Simulation summary

r²SCAN run on ZrTi2HfN4 in P4mm finished: theoretical energy gap = 0.0 eV
GGA-PBEsol run on B2 YZn in Pm-3m, +3% uniaxial strain along [001] finished: average volume per atom = 22 Å³/atom [expt.: unstrained YZn (Pm-3m): volume 22.90 Å³/atom (diffraction)]
LDA run on wurtzite HgSe in P63mc finished: theoretical energy gap = 0.0 eV [expt.: HgSe (F-43m): band gap 0.0 eV (zero-gap material)]
GGA-PBEsol run on ordered Mg₀.₅Zn₀.₅O in P3m1, -2% equibiaxial strain in (0001) finished: average volume per atom = 12 Å³/atom